Simulation summary

Task: estimate the HSEsol result for a (101̄0)-oriented surface of wurtzite BP (d_slab = 11.1 Å).
Answer: theoretical Eg (direct) 2.269 eV
Measurements on BP (F-43m) find a smallest direct gap of 4.25 eV (film, photo- and electroreflectance).